Calculated properties

Within MS1, tetragonal GaAlAu2Ti2 (P-4m2) is found to have a volume per atom of 18.5 Å³ per atom.

tetragonal Pt2Zr3Mg (P4/mmm) was studied in MS-PBEl, where its volume per atom equals 19.3 Å³ per atom.

hexagonal CdSiN2 (P-6m2) was studied in LDA, where its volume per atom equals 13.6 Å³ per atom.

Within HSE06+D3(BJ), orthorhombic GeSeTe (Immm) (4.5 GPa) is found to have a volume per atom of 25.8 Å³ per atom.

monoclinic In5Pt2Hf4 (P2/m) ((001) biaxial strain, ε = -2.25%) was studied in r2SCAN, where its volume per atom equals 20.5 Å³ per atom.

Within SevenNet-l3i5 (machine-learned potential), Cs2CdSnTeSe3 (P21) is found to have a volume per atom of 37.9 Å³ per atom.

triclinic Hg3Cd3Zn2Se2Te6 (P1) was studied in HSE06, where its volume per atom equals 32.2 Å³ per atom.

RbNaLiNiO2 (I-4m2) was studied in PET-OMat-S (machine-learned potential), where its volume per atom equals 16.0 Å³ per atom.

orthorhombic Zn3Pb2SeTe4 (Immm) was studied in PBEsol, where its volume per atom equals 26.1 Å³ per atom.

Within PET-OMat-S (machine-learned potential), monoclinic PdPt3Fe4 (C2/m) is found to have a volume per atom of 13.0 Å³ per atom.

Within r2SCAN, tetragonal PdMnN2 (I-42d) (under uniaxial strain of -3.6% in the [100] direction) is found to have a volume per atom of 11.0 Å³ per atom.

Within AM05, Ga2Al2As3Sb (P3m1) is found to have a volume per atom of 24.3 Å³ per atom.

tetragonal NiCo3Zr4Si4 (I-42m) ((001) biaxial strain, ε = +1%) was studied in PBEsol, where its volume per atom equals 16.1 Å³ per atom.

LaY3Hf4O14 (R-3m) was studied in r2SCAN, where its volume per atom equals 13.2 Å³ per atom.

rhombohedral WCdMg3O6 (R3m) was studied in PET-OMat-S (machine-learned potential), where its volume per atom equals 13.3 Å³ per atom.

tetragonal GaFe5 (P4/mmm) was studied in MS1, where its volume per atom equals 11.8 Å³ per atom.

Within PBEsol+D3(BJ), tetragonal CaBaSb (P4/nmm) is found to have a volume per atom of 33.6 Å³ per atom.

Within PBEsol, rhombohedral NbFeBiSrO6 (R3) is found to have a volume per atom of 12.8 Å³ per atom.

Within r2SCAN, tetragonal Ga5IrZr (P4/mmm) ((001) biaxial strain, ε = +2%) is found to have a volume per atom of 17.4 Å³ per atom.

tetragonal NbTaS5 (P4/nmm) was studied in r2SCAN (remark: doubtful: it relaxed to a cell whose proportions differ from the given one's by over 8%), where its volume per atom equals 27.4 Å³ per atom.

Within r2SCAN, monoclinic RuPd2ZrSi4 (Pm) is found to have a volume per atom of 15.7 Å³ per atom.

Within r2SCAN, tetragonal Ni2NpSi2 (I4/mmm) ((110) biaxial strain, ε = +1.5%) (remark: doubtful) is found to have a volume per atom of 15.2 Å³ per atom.

Within r2SCAN, cubic Pt3La (Pm-3m) is found to have a volume per atom of 18.7 Å³ per atom. When it is measured, the volume is 16.91 Å³/atom (diffraction).

tetragonal Co2B (I4/mcm) (5 GPa) was studied in HSE06, where its volume per atom equals 8.5 Å³ per atom. Experiment gives Co2B (I4/mcm) at ambient pressure a volume of 8.85 Å³/atom (diffraction).

Within LDA, orthorhombic PtY4Te3 (Cmmm) is found to have a volume per atom of 26.8 Å³ per atom.

Within TM, La3RhTe2 (I4/mmm) is found to have a volume per atom of 31.3 Å³ per atom.

Within TM, cubic ReSTe (F-43m) is found to have a volume per atom of 21.0 Å³ per atom. Experimentally, it has a volume of 21.11 Å³/atom (296 K, diffraction).

Within PET-MAD-S 1.6 (machine-learned potential), trigonal RuSr2BaSb2O6 (P3m1) ((0001) biaxial strain, ε = +2%) is found to have a volume per atom of 16.6 Å³ per atom.

Within PET-OMat-S (machine-learned potential), tetragonal VHf2Ge2 (P4/mbm) is found to have a volume per atom of 17.4 Å³ per atom.

Within r²SCAN+rVV10, monoclinic C6H2F4O2 (P21/c) is found to have a volume per atom of 10.1 Å³ per atom.

tetragonal GaSrBa2O (P4/mmm) was studied in LDA, where its volume per atom equals 28.1 Å³ per atom.

tetragonal TiZrPb2O6 (P4/mmm) was studied in r2SCAN, where its volume per atom equals 13.4 Å³ per atom.